DFT results

- Ga4Cu4Zr3 in Immm: r2SCAN meta-GGA net magnetic moment μ 0.00 μB per atom
- Zn4Pt2La in P4_2/mnm: r2SCAN meta-GGA net magnetic moment μ 0.00 μB per atom
- Y15Ag16BiSe32 in P1: HSE06 hybrid DFT net magnetic moment μ 0.00 μB per atom
- AlGa3Zr3 in Cmcm: r2SCAN meta-GGA net magnetic moment μ 0.00 μB per atom
- Mn2CaF6 in P-31m: r²SCAN+rVV10 (remark: the magnetic order is undecided) net magnetic moment μ 1.11 μB per atom
- Cd8Ga7AlP8S8 in P1: r²SCANh net magnetic moment μ 0.00 μB per atom
- In15BTe8S16 in Cm: HSEsol net magnetic moment μ 0.00 μB per atom
- ullmannite-type IrBiSe: r²SCAN+rVV10 net magnetic moment μ 0.00 μB per atom
- Pt2Pd3Sb in Cmmm: r2SCAN meta-GGA net magnetic moment μ 0.00 μB per atom
- WIn31Te16S32 in Cm: r²SCAN+rVV10 (remark: the magnetic order is undecided) net magnetic moment μ 0.04 μB per atom
- Ba4ZrN4 in P-1: HSE06 hybrid DFT net magnetic moment μ 0.00 μB per atom
- VZrHf14O32 in P1: r2SCAN meta-GGA (remark: the magnetic order is undecided) net magnetic moment μ 0.02 μB per atom
- HgCu2GeTeS3 in Cm: r²SCAN+rVV10 net magnetic moment μ 0.00 μB per atom
- Rb4BiAlI10O30 in C2: r²SCANh net magnetic moment μ 0.00 μB per atom
- Mn3Li2O7 in P-1: r2SCAN meta-GGA net magnetic moment μ 0.00 μB per atom
- MoNb3Se8 in R3m: r²SCAN+rVV10 net magnetic moment μ 0.00 μB per atom
- Gd2CaTe4 in C2/m: r²SCAN+rVV10 net magnetic moment μ 0.00 μB per atom
- SbAsSe3 in P2_1/c: r²SCAN+D4 net magnetic moment μ 0.00 μB per atom
- W15CoRu48 in Fmm2: r2SCAN meta-GGA (remark: the magnetic order is undecided) net magnetic moment μ 0.00 μB per atom
- Bi2La4Te in I-42d: r2SCAN meta-GGA net magnetic moment μ 0.00 μB per atom
- LaScCu4 in P6/mmm: r²SCAN+rVV10 net magnetic moment μ 0.00 μB per atom
- GaIn2Pd2 in P-3m1: r2SCAN meta-GGA net magnetic moment μ 0.00 μB per atom
- α-PbO2-type MgF2: r2SCAN meta-GGA net magnetic moment μ 0.00 μB per atom
- Mo8SnZr3O32 in C2: r²SCANh net magnetic moment μ 0.00 μB per atom
- CrZrGe2 in Pbam: r2SCAN meta-GGA net magnetic moment μ 0.00 μB per atom
- chalcopyrite SnMgAs2: vdW-DF3-opt2 net magnetic moment μ 0.00 μB per atom
- Mg17Zn9RuO27 in R3m: r2SCAN meta-GGA net magnetic moment μ 0.00 μB per atom
- AlPdLu in P-62m: r2SCAN meta-GGA net magnetic moment μ 0.00 μB per atom
- melilite CoSr2Si2O7: r2SCAN meta-GGA net magnetic moment μ 0.00 μB per atom; vs measured: saturation moment per atom 0.2917 μB (single crystal, in a saturating field, 2 K, high-field magnetization up to 32 T)
- Hf3LaN5 in Cmcm: r2SCAN meta-GGA net magnetic moment μ 0.00 μB per atom
- AlCa2O3Cl in P4/nmm: r²SCAN+rVV10 net magnetic moment μ 0.00 μB per atom
- IrSb in P6_3/mmc: r2SCAN meta-GGA net magnetic moment μ 0.00 μB per atom